1. Sc4Co2NiZn [R-3m]: DFT-r2SCAN a-axis length 4.476 angstrom, unit-cell parameter c 21.98 angstrom, density ρ 5.510 g cm⁻³, avg. NN distance rNN 2.695 angstrom
2. Pb2Zr3O8 [C2/m], (010) in-plane biaxial strain of +1%: DFT-r2SCAN strain energy 0.996 meV per atom, average of the two in-plane principal stresses (tension taken as positive) 1.226 GPa
3. Ti3C2Si [P63/mmc], +3% biaxial strain in the (10-10) plane, other dimensions held: HSEsol theoretical band gap 0.00 eV; vs observed: unstrained Ti3C2Si (P63/mmc): band gap 0 eV (a metal, no gap)
4. SrPbO3 (strontium plumbate) [I4/mcm]: HSE12s volume 14.3 Å^3/atom; vs observed: SrPbO3 (Pnma): volume 14.54 Å³/atom (diffraction)
5. In2GaAlN4 [Amm2], uniaxial ε_[100] = +1%, ε⊥ = 0: B3PW91 theoretical direct band gap 2.126 eV, median of the optical transition energies 8.011 eV
6. SnTe2 (tin ditelluride) [P2_1/c]: vdW-DF2 (remark: doubtful: it includes the strain energy of another functional's geometry) E_form -0.01 eV per atom
7. Bi2S3 (bismuth trisulfide) [Pccn], (001)-plane biaxial strain: +2.4%, cell clamped out of plane: DFT-HSE06 theoretical band gap 2.52 eV; vs observed: unstrained Bi2S3 (Pnma): band gap 1.3 eV (298 K)
8. Sc5Ni [C2/m], at 8 gigapascals: DFT-r2SCAN DOS within ~0.2 eV of EF 1.103 states/eV per atom
9. Nb2Mo5 [R-3m]: DFT (LDA) DOS within ~0.2 eV of EF 0.515 states/eV per atom
10. MgHg4S2Se3 [Imm2]: DFT-HSE06 theoretical direct band gap 0.629 eV
11. Ni6AlSe2 [I4mm]: DFT-r2SCAN density ρ 7.608 g cm⁻³, avg. NN distance rNN 2.373 angstrom, a-axis length 3.567 angstrom, unit-cell parameter c 18.43 angstrom
12. Rb3ErV2O8 [P-3m1], -1.2% biaxial strain in the (11-20) plane: DFT-r2SCAN (remark: not the ground state) total magnetic moment per atom 0.21 μB/atom
13. PtCu3Al [Imm2]: DFT-r2SCAN volume 12.7 Å^3/atom
14. ReNb2WSe8 [P-6m2]: GFN1-xTB (tight binding) volume 18.1 Å^3/atom
15. Y4N2STeSe [P-1], P-1 order with 80% unlike pairs: M06-SX theoretical band gap 2.41 eV
16. Rb2CaMgSb2 [I4mm]: DFT-r2SCAN energy relative to the P-4m2 ordering 6.092 meV per atom